Computed values

According to r²SCAN, Nb3O(10-14) surface (R-3c) has a H2 adsorption energy ΔE_ads in the molecular state from r2SCAN of -0.42 eV.
At the r²SCAN level, TiCu2 (Cmcm) shows an E_form of -0.1 eV atom⁻¹.
At the r²SCAN+rVV10 level, Ba5Y8Zn4O21(321) surface (I4/m) shows a surface energy γ of 1.4 J/m².
At the r²SCAN level, Ca4Mg3H14 (P-62m) shows a bulk modulus K of 50 GPa.
According to r²SCAN, Y2Pd5Zn5(021) surface (Pmmm) has a surface energy γ of 1.4 J/m².
According to HSEsol, BaRh2Ge4S6 (Pbca) has a calculated energy band gap of 2.1 eV.
At the GGA-PBEsol level, Ni3In2Se2 shandite shows a volume of 17 Å^3/atom.
According to r²SCAN, ordered CdSe0.25S0.75 (P-43m) has an area-weighted mean surface energy from the Wulff construction of 0.44 J/m², an area fraction of the dominant facet family in the Wulff shape of 99 %, a Wulff shape flatness of 1, an elongation of the crystal's equilibrium form of 1, a sphericity of the Wulff shape of 0.91 and a formation energy of a 5 nm nanoparticle of -0.701 eV atom⁻¹.
According to r²SCAN+rVV10, HgCd2Te2S (Cmc2_1) has a density ρ of 6.32 g/cm3, a decomposition energy ΔEd (compound minus competing phases) of 55 meV per atom and a cohesive energy of 2.35 eV atom⁻¹.
According to r²SCAN, TlAlTe2 (I4/mcm) has an E_form of -0.6 eV atom⁻¹.
According to HSE, NaLiZnO2 (C2/m) has a calculated energy band gap of 3.7 eV.
At the a hybrid's calculation of manganese's light (HSE06 ΔSCF on r²SCAN+U's structure, scaled to measurement) level, SrZnAs2O7 (P2_1/c) shows an Eem(Mn²⁺) of 1.568 eV.
At the r²SCAN level, TiMnGa2 (P4/mmm) shows a bulk modulus K of 105 GPa.
At the r²SCAN level, aluminum dissolved at low concentration in Hf24AlGe15 (Imm2) shows an enthalpy of solution of the dopant of -0.17 eV, a dopant solution enthalpy ΔH_sol at the solid solubility limit of 0.34 eV, a volume change per dopant atom of 2.0 Å3 and a vacancy–solute binding energy Eb of -0.56 eV.
According to r²SCAN+rVV10, ordered Cd0.8Zn0.2Te(101) surface (I-4m2) has a surface energy γ of 0.4 J/m².
According to r²SCAN, HoMn2Ge2 (I4/mmm) has a volume of 18 Å^3/atom.